Simulation summary

Crystal & Space group & Case & Theory & Remark & Result & measured \\
\hline
ordered Hf$_{0.75}$Zr$_{0.25}$O$_{2}$ & Cmmm, no. 65 & under an applied pressure of 5 GPa & DFT-r2SCAN & - & V/N 11 Å^3/atom & - \\
RhCo & R-3m & - & DFT-PBEsol & - & DOS near E$_{F}$ (about ±0.2 eV) 1.490 states/eV per atom; average Fermi velocity 3.601 10⁵ m/s; spin polarisation of the electronic states near the Fermi level -20.67 %; maximum local spin moment 1.808 μB & - \\
Pt1 Se4 Ti1 & - & atomically thin sheet & DFT-PBEsol & doubtful & DOS near E$_{F}$ (about ±0.2 eV) 0.264 states/eV per atom & - \\
C1 N1 Nb2 & R$\bar{3}$m, no. 166 & -0.8% uniaxial strain parallel to [0001] & WC & - & calculated bandgap 0.0 eV & - \\
ordered CdS$_{0.5}$Te$_{0.375}$Se$_{0.125}$ & P3m1, no. 156 & - & PET-OMat-S (machine-learned potential) & - & E$_{form}$ -0.5 eV/atom & - \\
Ba3P2O8 & R-3m & - & DFT-PBEsol & - & lattice parameter a 5.596 Å; unit cell dimension c 21.01 Å; theoretical density 5.263 g/cc; nearest-neighbor distance averaged over all atoms 1.812 Å & a = 5.589, c = 20.961 Å (diffraction), density 5.25 g/cm³ \\
Cr1 Mo6 N8 W1 & Pm, no. 6 & biaxial ε$_{∥}$ = +2%, (001) plane & DFT-r2SCAN & - & DOS near E$_{F}$ (about ±0.4 eV) 0.456 states/eV per atom & - \\
ordered ScIn$_{0.5}$Ga$_{0.5}$O$_{3}$ & R3, no. 146 & +1.2% uniaxial strain parallel to [11$\bar{2}$0] & DFT-PBEsol & - & lattice parameter a 5.270 Å; unit cell dimension c 14.14 Å; theoretical density 5.384 g/cc; nearest-neighbor distance averaged over all atoms 2.019 Å; minimum first-shell distance around In 2.128 Å; longest center-to-vertex distance in the In coordination polyhedron 2.278 Å & - \\
ordered Hg$_{0.5}$Zn$_{0.5}$S$_{0.5}$Te$_{0.5}$ & R3m, no. 160 & - & DFT (LDA) & - & V/N 25 Å^3/atom & - \\
SnGe7S8 & Cm & - & rVV10 & - & harmonic mean of the directional hole effective masses 0.581 m0 & - \\
Cu2 Mg1 Se2 & P$\bar{4}$m2, no. 115 & +1% uniaxial strain parallel to [100] & HSEsol & doubtful: the step to a band edge, which was taken from another method's bands, may not hold here & calculated bandgap 0.5 eV & - \\
ZnGeAs2 & P-4m2 & - & r2SCAN+D3(BJ) & doubtful: it includes the strain energy of another functional's geometry & E$_{form}$ -0.2 eV/atom & ZnGeAs2 (I-42d): formation enthalpy -73.2 kJ/mol, or -0.19 eV/atom \\
GaAlO3 & R3c & +0.8% uniaxial strain along [0001] & MACE-MPA-0 (machine-learned potential) & - & V/N 9 Å^3/atom & - \\
Co & Fm-3m & - & DFT-PBE & - & Debye temperature from elastic constants 507.9 K & Debye temperature 410 K (cubic) \\
Ga2 Ge1 Mg1 N4 & I$\bar{4}$, no. 82 & biaxial ε$_{∥}$ = +1.5%, (001) plane & DFT-PBEsol & - & (001) out-of-plane strain -1.679 % & - \\
Ga3AlAs4 & R3m & +4.5% uniaxial strain along [1-100] & DFT-PBEsol & - & strain-induced change in total energy 15.09 meV per atom; uniaxial normal stress (compression negative) 4.782 GPa & - \\